According to DFT (PBEsol), AlGa₃N₄ [Cm, #8] (-1.2% uniaxial strain along [001]) has an energy relative to the unstrained cell of 1.512 meV/atom and a uniaxial stress, positive in tension of -3.538 GPa.
At the DFT (r2SCAN) level, Al₃InLa₂ [Pmm2, #25] (+2% biaxial strain in the (001) plane) shows a density of states within about 0.2 eV of the Fermi level of 0.493 states/eV per atom.
According to DFT (PBEsol), FeB-type SiTi has a lattice constant a of 6.452 Å, a lattice constant b of 3.623 Å, a lattice constant c of 4.964 Å, a density of 4.348 g/cm³, a mean distance to the nearest neighbour of 2.468 Å and a shortest distance from Ti to its first shell of neighbours of 2.545 Å. As measured, it has a = 6.55, b = 3.64, c = 4.99 Å (published cell of synthetic SiTi, on the paper's own axes) and a density of 4.21 g/cm³ (X-ray).
According to DFT (PBEsol), Al₂GaN₄Sc [P2/m, #10] has a mean distance from the Ga site to its 6 nearest neighbours of 2.139 Å.
According to DFT (PBEsol), Al₆Ir₅Rh [P4/mmm, #123] has a density of 12.73 g/cm³, a mean distance to the nearest neighbour of 2.582 Å, a lattice constant a of 2.987 Å, a lattice constant c of 17.93 Å and a mean distance from the Ir site to its 8 nearest neighbours of 2.591 Å.
According to DFT (PBE), InN₈Sc₇ [P2/m, #10] (at 12 GPa) has a hole mass (harmonic mean over directions) of 0.423 m_e.
According to PET-OMat-S (machine-learned potential), CoSe [P6₃/mmc, #194] has a lowest optical phonon at the zone centre (negative if imaginary) of 84.77 cm⁻¹.
At the DFT (PBEsol) level, AlCu₆Sn [Pmm2, #25] (+3% uniaxial strain along [001], other dimensions held) shows a mean distance to the nearest neighbour of 2.568 Å, a shortest distance from Sn to its first shell of neighbours of 2.659 Å and a longest distance from Sn to its first shell of neighbours of 2.752 Å.